Calculated properties

We ran DFT-PBEsol on a PtCoO2 delafossite(11-20) slab (4.2 Å thick film) and found that its DOS near E_F (about ±0.2 eV) is 0.900 states/eV per atom, its spin polarization around the Fermi energy is -19.22 % and its largest single-site spin moment (m_max) is 1.602 μ_B. We ran DFT-PBEsol on a rock-salt potassium fluoride(110) slab (5.6 Å thick film) and found that its computed E_g^dir is 4.504 eV. Experiment gives bulk KF (Fm-3m) a band gap of 10.9 eV.